When hexagonal Mg2Ni is calculated with PW91, the density of states N(E) averaged over approximately E_F ± 0.4 eV is 0.473 states/eV per atom.

We ran CHGNet 0.3.0 (machine-learned potential) on CdZnSSe in Pmm2 (+3.6% uniaxial strain along [010]) and found that its V/N is 24.9 Å3/atom.

When GeSiO4 in Cmmm (+3.38% shear strain between [001] and [100]) is calculated with GW (G₀W₀@PBE), the theoretical E_g is 5.55 eV.

When tetragonal Ta5Si3 (-0.5% isotropic strain within the (110) plane) is calculated with DFT-PBEsol, the V/N is 15.6 Å3/atom. Measurements on unstrained Ta5Si3 (I4/mcm) find a volume of 15.44 Å³/atom (diffraction).

We ran DFT-r2SCAN on PtCoO2 delafossite (uniaxial strain ∥ [11-20]: -3%) and found that its density of states N(E) averaged over approximately E_F ± 0.2 eV is 0.136 states/eV per atom and its tension-positive uniaxial stress is -9.899 GPa.

When CoAuCu in P3m1 is calculated with PET-OMat-S (machine-learned potential), the V/N is 13.9 Å3/atom.

We ran PET-OMAD-S (machine-learned potential) on wurtzite GaN in P63mc and found that its V/N is 11.4 Å3/atom. In the lab, it shows a volume of 11.52 Å³/atom (diffraction).

We ran DFT-PBEsol on a sheet of CuNiO4 and found that its length of lattice vector a is 2.810 Å, its unit-cell parameter b is 4.975 Å, its average distance from each atom to its closest neighbor is 1.855 Å, its thickness t measured between outermost atomic centres is 1.946 Å, its shortest Ni–X distance (X in the first shell) is 1.843 Å and its first-shell Ni bond distance (max.) is 1.855 Å.